First-principles data

Crystal	Symmetry	System	Functional	Remark	Result	measured
Lu2MgSe4	R-3m, No. 166	(0001) face	HSE06, with the vacuum from r²SCAN	-	HSE06 ionisation potential (IP) 7.18 eV; electron affinity (EA) from the HSE06 hybrid functional 4.28 eV	-
NbPt	Cmcm, No. 63	(111) face	PBE	-	work function Φ 4.5 eV	-
CaNiGe3	I4mm, No. 107	-	r²SCAN+rVV10	-	crystallographic density Dx 5.89 g cm⁻³; E_hull (compound itself excluded from the hull) 7 meV atom⁻¹; energy of cohesion 4.32 eV atom⁻¹; D(EF) 0.30 per eV per atom	-
Pt8Si3	I4/mcm	-	r2SCAN	-	cell volume per atom 15 Å³ per atom	-
TmCuSi	P-6m2, No. 187	NSP calculation	r2SCAN	-	cell volume per atom 18 Å³ per atom	TmCuSi (P63/mmc): volume = 17.69 Å³/atom (diffraction)
Ge PKA in GaN (ε = +2%)	-	-	VASP (LDA)	-	threshold electron energy Eth for atomic displacement 528 keV; E_f(FP) 11.2 eV; activation energy for return 0.904 eV; defect-pair relaxation volume V_rel 19.2 Å3	-
Zn2SbI	I-42d	-	r²SCAN+D4	-	magnetic moment per atom 0.0 μB/atom	-
BiBrCl6	C2, No. 5	(001) face	vdW-DF3-opt2	-	ionization energy 7.6 eV	-
perovskite SrHfS3	-	-	r²SCAN+rVV10	-	crystallographic density Dx 5.23 g cm⁻³; energy of cohesion 5.68 eV atom⁻¹	-
ThPtGe3	I4mm	-	r²SCAN+rVV10	-	cell volume per atom 20 Å³ per atom	-
GeO2, doped with 10^15 cm⁻³ Ga, grown at 1300 °C with anion share 1 and 10^0 bar of hydrogen, annealed at 1000 °C	-	-	our DFT code (r²SCAN)	hydrogen from H2 or its compound with the anion, whichever gives it the lower chemical potential	electronic chemical potential μe at T = 300 K 0.275 eV; acceptor level measured from the valence-band edge 0.112 eV; log10 of the solid solubility limit in atoms/cm³ 20.78; dopant supersaturation -2.80 eV	-
PbCuI3	C2/m	-	r²SCAN+rVV10	-	computed E_gap 1.7 eV	-
HfBePb	Cmcm, No. 63	(010) face	r²SCAN+rVV10	-	work function Φ 4.7 eV	-
NbNiB	Cmcm	-	r2SCAN	-	magnetic moment per atom 0.0 μB/atom	-
LaIrSi	P213, No. 198	(110) face	RPBE	-	adsorption energy of intact N2 (RPBE) -0.45 eV; dissociative chemisorption energy of N2 with fragments on neighbouring sites at the RPBE level -0.57 eV	-
RbScS2	R-3m	start: r²SCAN	G₀W₀@r²SCAN	-	minimum direct band gap Eg (G0W0 on r2SCAN) 4.38 eV; offset of the smallest direct gap above the band gap in G0W0 starting from r2SCAN 0.92 eV	-
NdRhSb	Pnma, No. 62	-	r2SCAN	4f levels left out	computed E_gap 0.0 eV	-
MoH2	Fm-3m	-	r²SCAN+rVV10	-	ΔEf 0.1 eV atom⁻¹	-
Hg2Cd3	P-3m1, No. 164	face: (0 0 1)	a learned potential, on slabs that it relaxed and DFT didn't	-	mean surface energy γ of the equilibrium morphology (slabs relaxed by ML force field, not by DFT) 0.62 J/m2; area fraction of the dominant facet family in the Wulff shape (MLIP-relaxed slabs, no DFT relaxation) 34 %; Wulff shape flatness (MLIP-relaxed slabs, no DFT relaxation) 1; equilibrium morphology elongation (slabs optimised with an ML potential, not with DFT) 1.33; equilibrium morphology sphericity (slabs optimised by ML potential, not by DFT) 0.92; {001} contribution to the surface area of the equilibrium crystal shape (ECS), from slabs optimized with an ML potential rather than DFT 13 %	-
Dy5Pd2Pb	I4/mcm	-	r2SCAN	-	crystallographic density Dx 9.94 g cm⁻³; E_hull (compound itself excluded from the hull) 21 meV atom⁻¹; D(EF) 0.88 per eV per atom	-
CsLi2(NH2)3	Cmcm, No. 63	-	r²SCAN+rVV10	-	magnetic moment per atom 0.0 μB/atom	-
Cu(111) at −1% strain, 165 °C, 10000 Pa	-	-	VASP (RPBE)	counted from water less hydrogen	O adsorbate energy 1.08 eV	-
B2 NiGa	Pm-3m, No. 221	-	r2SCAN	-	crystallographic density Dx 8.95 g cm⁻³; energy of cohesion 4.11 eV atom⁻¹; D(EF) 0.40 per eV per atom	-
BaNiTeO6	P312	neutral O vacancy, O-rich	r²SCAN+U	-	formation energy E_f 1.4 eV	-
LiAs4O6I	P6/mmm, No. 191	-	r²SCAN+rVV10	-	cell volume per atom 18 Å³ per atom	-
MgH2F4	R-3, No. 148	(10-11) face	r²SCAN+rVV10	-	specific surface energy 0.5 J/m2	-
ReO3-type ScF3	-	-	r2SCAN	-	magnetic moment per atom 0.0 μB/atom	-
Ti2SnH3	P4/nmm, No. 129	-	r2SCAN	-	magnetic moment per atom 0.0 μB/atom	-
Si: silicon with 1 C, 2 N and 1 H added, and 1 Si removed, in charge state +1, structure 1f3f2a	-	-	our DFT code (PBEsol)	-	ΔE vs. initial structure -0.62 eV	-
Pb2HgF6	Immm, No. 71	-	HSE06	-	computed min. direct gap 4.43 eV	-
Li2Ca3S4	R-3m, No. 166	point defect Na_{Ca}	the study of a defect (r²SCAN, against HSE06's band edges, with one trapped carrier's self-interaction removed)	-	defect formation enthalpy at mid-gap EF under the growth conditions most favourable to the defect -0.41 eV	-
LiCrGeO4	Pmc21	-	r²SCAN+U	-	maximum local magnetic moment 2.41 μB; volume magnetization μ0M 0.00 T; ferromagnetic stabilization energy relative to the lowest competing magnetic order -33.8 meV per magnetic atom	-